CuSnF6 (P-1): calculated and measured properties

Volume
- measured: 13.44 Å³/atom (diffraction)
- calculated, DFT-HSE06: 14.39 Å³/atom
- calculated, DFT-PBEsol: 13.58 Å³/atom
- calculated, r²SCAN+rVV10: 12.54 Å³/atom
- calculated, DFT-r2SCAN: 13.13 Å³/atom
- calculated, SevenNet-l3i5 (machine-learned potential): 14.39 Å³/atom
- calculated, r²SCAN+U: 13.05 Å³/atom
- calculated, CHGNet 0.3.0 (machine-learned potential): 14.15 Å³/atom
- calculated, DFT-PBE: 14.68 Å³/atom
- calculated, optB86b-vdW: 13.07 Å³/atom